Formula; Symmetry; Case; Theory; Remark; Result; lab value
trigonal BaSr2MgSi2O8; P-3m1, no. 164; -; rigid-ion Morse (force field); without LO-TO splitting; highest optical phonon frequency at Γ 935 1/cm; -
cubic RhZn; Pm-3m, no. 221; at the lattice parameters of RhAl; DFT (PBEsol); without LO-TO splitting; highest optical phonon frequency at Γ 235 1/cm; -
MnP-type PdSi; Pnma; -1.2% biaxial strain in the (100) plane; PET-OMat-S (machine-learned potential); -; volume 15 Å³ per atom; unstrained PdSi (Pnma): volume 14.65 Å³/atom (diffraction)
NbAl; Cmmm; -; DFT (r2SCAN); -; "density of states within about 0.2 eV of the Fermi energy 0.434 states/eV per atom; ⟨v_F⟩ 5.599 10⁵ m/s; intraband plasma frequency ω_p (isotropic average) 5.509 eV; directionally averaged resistivity–mean free path product 11.95 10⁻¹⁶ Ω m²"; -
orthorhombic Ta2MnVPt4; Cmmm, no. 65; -; PBEsol+SOC; -; total magnetic moment per atom 0.3 μB per atom; -
Al4P2AsSb; Pmm2; -; DFT (PBEsol); -; ΔH_f -0.4 eV per atom; -
SrCaCu2Ga2; P-3m1; -; DFT (PBEsol); -; ΔH_f -0.3 eV per atom; -
cubic ZrRuRhGa; F-43m, no. 216; +2.25% [110]/[001] shear strain; DFT (r2SCAN); -; lowest zone-center optical phonon frequency (negative if imaginary) 170.6 1/cm; -